DFT results

optB88-vdW gives Ge2Bi2Te5 [Cm] a lowest zone-centre optic mode frequency (negative when imaginary) of -56.95 cm-1.
r2SCAN meta-GGA gives nickel monoaluminide [R-3m] a lowest zone-centre optic mode frequency (negative when imaginary) of 199.3 cm-1.
MACE-MPA-0 (machine-learned potential) gives a sheet of ZrSSe (on the lattice of SnSSe) a lowest zone-centre optic mode frequency (negative when imaginary) of 116.6 cm-1.
DFT (PBEsol) gives stannite Cu2CdSiTe4 [I-42m] a lowest zone-centre optic mode frequency (negative when imaginary) of 41.86 cm-1.
DFT (PBE) gives lutetium orthotantalate [Cmmm] a lowest zone-centre optic mode frequency (negative when imaginary) of -93.44 cm-1, an orientationally averaged electronic relative permittivity εr,∞ of 4.791 and a directionally averaged long-wavelength refractive index of 2.189. Measurements on LuTaO4 (M'-type fergusonite, P2/a, P2/c) find an electronic permittivity of 4.18 (ceramic, 300 K, infrared reflectivity fit).
CHGNet 0.3.0+D3(BJ) (machine-learned potential) gives Al2GaN3 [P3m1] (in the unit cell of ScAl2N3) a lowest zone-centre optic mode frequency (negative when imaginary) of 116.9 cm-1.
DFT (PBEsol) predicts that AsGaPTl [Pmm2] has a lowest zone-centre optic mode frequency (negative when imaginary) of 48.78 cm-1.
PET-OMAD-S (machine-learned potential) gives Al2GaN4Y [I4/mmm] a lowest zone-centre optic mode frequency (negative when imaginary) of -218.4 cm-1.
SevenNet-l3i5 (machine-learned potential) predicts that Cl2CuK [P4/mmm] has a lowest zone-centre optic mode frequency (negative when imaginary) of -159.0 cm-1.
AM05 predicts that CuAu-ordered InGaSb2 [P-4m2] has a lowest zone-centre optic mode frequency (negative when imaginary) of 46.01 cm-1.
DFT (PBEsol) gives Al2NiRu [P4/mmm] (-1.6% (001) biaxial strain) a lowest zone-centre optic mode frequency (negative when imaginary) of 175.8 cm-1.
DFT (PBE) gives Ag2KS4Ta [I-42m] a lowest zone-centre optic mode frequency (negative when imaginary) of 27.54 cm-1.